Simulation summary

beta-Ca3N2, substitutional zinc impurity at the calcium site (Zn(Ca)), 1 in 18 | r²SCAN | a: 6.138 Å | c: 16.44 Å | average bond length at the dopant site (4 nearest neighbors): 2.475 Å | atomic volume change ΔΩ/Ω0: -1.612 %
La3Ta2N6 (I4/mmm) | r²SCAN | a: 4.070 Å | c: 20.18 Å | crystal density: 8.571 g/cc | mean distance to the closest neighbouring atom: 2.146 Å | separation of the closest pair of atoms: 1.944 Å [experiment: a = 4.067, c = 20.451 Å (293 K, diffraction)]
Sb4STe5 (Pm, #6), substitutional arsenic impurity at the tellurium site (As(Te)) (site 2 of 5), 1 in 20 | r²SCAN+D3(BJ) | a: 7.348 Å | length of lattice vector b: 4.206 Å | c: 10.40 Å | average bond length at the dopant site (6 nearest neighbors): 3.039 Å | atomic volume change ΔΩ/Ω0: -1.400 %
Ba2GeTe5 (Cm, #8) | GGA-PBEsol | a: 8.762 Å | length of lattice vector b: 11.21 Å | c: 7.286 Å